Simulation summary

PBE+D3(BJ) predicts that a sheet of rhombohedral Sb₂Se₃ (3-layer stack) has an ionization energy of 5.07 eV. As measured, Sb2Se3 (orthorhombic, Pbnm setting, Pnma) has an ionisation energy of 5.13 eV ((100) face, XPS valence band edge and secondary electron cut-off). PBE+D3(BJ) predicts that neutral interstitial lithium in Bi₂Te₃ [R-3m] (35-atom simulation cell, +1% equibiaxial strain parallel to (0001)) has a calculated gap between filled and empty levels of 0.000 eV and a calculated widest gap near the Fermi level of 0.211 eV. Measurements on undoped Bi2Te3 (R-3m) find a band gap of 0.15 eV (300 K). DFT (PBEsol) gives the (11-20) surface plane of CdGeN₂ [P3m1] (9.8 Å thick) an ionization energy of 5.02 eV. r2SCAN meta-GGA predicts that the (1 1 0) surface plane of bcc Ta (7.0 Å thick) has a density of states within about 0.2 eV of the Fermi level of 1.267 states/eV per atom. SCAN gives otavite (CdCO₃) a calculated widest gap near the Fermi level of 3.373 eV and a calculated gap between filled and empty levels of 3.373 eV. DFT (PBEsol) gives a (110) film of SrCaPBr (around 9 Å in thickness, indices relative to the ordered structure's axes) an ionization energy of 3.33 eV. DFT (PBE) predicts that the (0 1 0) surface plane of SrCaSi [Pnma] (7.3 Å thick) has an ionization energy of 2.95 eV. HSE06 hybrid DFT predicts that Sn2S3Se [P3m1] (under +1% of biaxial strain in the (0001) plane) has a calculated widest gap near the Fermi level of 1.413 eV and a calculated gap between filled and empty levels of 1.413 eV. HSE06@PBE predicts that a sheet of Janus SnSSe (1L) has a calculated band gap of 1.61 eV. Measurements on SnSSe (alloy, P-3m1) find a band gap of 1.59 eV (nanostructure, diffuse reflectance). DFT-LDA gives lead at the bismuth position in a sheet of GeBiInTe₄ (+1% in-plane biaxial strain, 1 in 4 substituted) (remark: doubtful: the moment doesn't fit the electron count, so bands are partly filled on this k-mesh) a net spin moment of the cell of 0.531 μB and a largest spin moment on one atom of 0.030 μB. DFT (PBE) predicts that TiWRu2 [P4/mmm] has a volume of 14.8 Å³ per atom. vdW-DF-cx gives Mo₄STe₇ [Pm] a density of states within about 0.4 eV of the Fermi level of 0.359 states/eV per atom. DFT (PBE) gives Cs₂Ca₂BrCl₅ [I4/mmm] a formation energy of -2.27 eV per atom. DFT (PBE) predicts that the (0 1 0) surface plane of FeCoNi [Imm2] (7.0 Å thick) (remark: doubtful: it includes the strain energy of another functional's geometry) has a surface energy of 2.72 J/m². r2SCAN+rVV10 gives a neutral Mn vacancy in a sheet of H2MnO2 (35-atom cell) (remark: not the ground state) an ionization energy of 3.10 eV. PBE0@PBE gives the (1 0 0) surface plane of Ga₂Al₃As₅ [Imm2] (8.1 Å thick) (remark: doubtful: the k-points may have missed a band edge, or a crossing of bands) a calculated band gap of 2.44 eV.